Computed values

Pb$_{2}$H$_{3}$Br (space group P-3m1, No. 164)
functional: LDA
cell volume per atom: 16.4 Å³/atom

C40 CrSi2 (space group P6222), +1% uniaxial strain along [11-20]
functional: r2SCAN
cell volume per atom: 11.7 Å³/atom
experimental value: unstrained CrSi2 (P6422): volume 12.02 Å³/atom (diffraction)

Ca$_{2}$ScTaO$_{6}$ (space group P4/mmm, No. 123)
functional: SevenNet-0+D3(BJ) (machine-learned potential)
cell volume per atom: 12.9 Å³/atom

ZrPt$_{2}$S$_{6}$ (space group C2/m, No. 12), uniaxial [010] strain of -1.5%
functional: r2SCAN+D3(BJ)
cell volume per atom: 19.9 Å³/atom

SrPtI6 (space group R-3m)
functional: PET-OMat-S+D3(BJ) (machine-learned potential)
cell volume per atom: 42.2 Å³/atom

ZrTiSe$_{2}$S$_{2}$ (space group P2/m, No. 10), -0.75% biaxial strain parallel to (100)
functional: r2SCAN+D3(BJ)
cell volume per atom: 22.1 Å³/atom

Xe (space group Fmmm)
functional: PET-OMat-S+D3(BJ) (machine-learned potential)
cell volume per atom: 68.3 Å³/atom

C3H3BrO2 (space group Cmc21), at 4 GPa
functional: MACE-MPA-0+D3(BJ) (machine-learned potential)
cell volume per atom: 11.3 Å³/atom
experimental value: C3H3BrO2 (Cmc21) at ambient pressure: volume 12.01 Å³/atom (100 K, diffraction)

In$_{3}$Ga$_{2}$P$_{4}$As (space group I-4m2, No. 119)
functional: PBEsol
cell volume per atom: 23.7 Å³/atom

AgAsF$_{4}$ (space group Pmn2$_{1}$, No. 31)
functional: PBEsol
cell volume per atom: 12.8 Å³/atom

U$_{2}$NiZnSn$_{2}$ (space group P-6m2, No. 187), +1% biaxial strain parallel to (0001)
functional: SevenNet-l3i5 (machine-learned potential)
cell volume per atom: 20.4 Å³/atom

NiMn$_{2}$NbO$_{6}$ (space group P1, No. 1)
functional: r2SCAN
cell volume per atom: 10.8 Å³/atom